Calculated properties

According to GGA-PBE, a neutral H interstitial in HfGeSi4N8 in I-4 (28-atom cell, from the pure elements) (remark: doubtful: it includes the strain energy of another functional's geometry) has a ΔEf of 1.40 eV.

At the r²SCAN level, Ga5P2As3 in Imm2 shows a me* of 0.08 m_e.

At the GGA-PBE level, nitrogen at the oxygen position (site 2 of 4) in NbTaLu₂O₈ in P2, no. 3 (substitution level 1/16) shows a cell spin magnetic moment of 1 μB and a largest on-site spin moment of 0.471 μB.

According to SevenNet-0 (machine-learned potential), the (010) surface of Mg4CdO5 in Immm (8.8 Å film) has an E_surf of 0.66 J m-2.

According to WC, ZrHf₂C₃ in P3̄m1, no. 164 has a DOS near EF (about ±0.2 eV) of 0.143 states/eV per atom.

At the PET-OMat-S (machine-learned potential) level, Ga₂S₃ in R3̄, no. 148 shows a cell volume per atom of 19.5 Å3/atom. Measurements on Ga2S3 (Cc) find a volume of 21.34 Å³/atom (294 K, diffraction).

According to PBE+D3(BJ), a neutral tungsten-on-molybdenum antisite defect (site 3 of 3) in ordered W₀.₂₅Mo₀.₇₅S₂ in Pmm2, no. 25 (cell size N_atoms = 24) has an average outward displacement of the defect's nearest neighbors of 0.002 Å and a maximum host-atom displacement of 0.005 Å.

According to GGA-PBEsol, a (010)-oriented CrTi₂N₃ surface in Immm, no. 71 (8.3 Å thick) has a work function φ of 3.42 eV.

At the GGA-PBE level, TiTa₂Ge₂Si₄ in C222, no. 21 shows a DOS near EF (about ±0.2 eV) of 0.252 states/eV per atom.

At the PBE+D3(BJ) level, MgZn2Si3N6 in Cm shows an average distance from Zn to its 4 nearest neighbors of 1.988 Å and an average distance from Mg to its 4 nearest neighbors of 1.986 Å.

According to LDA, ordered Zn₀.₇₅Cd₀.₂₅S in P4̄3m, no. 215 has a cell volume per atom of 19.9 Å3/atom.

According to HSE06@PBE, a (112̄0)-oriented YSeH surface in P6̄m2, no. 187 (3.8 Å thick) has a calculated band gap of 1.99 eV.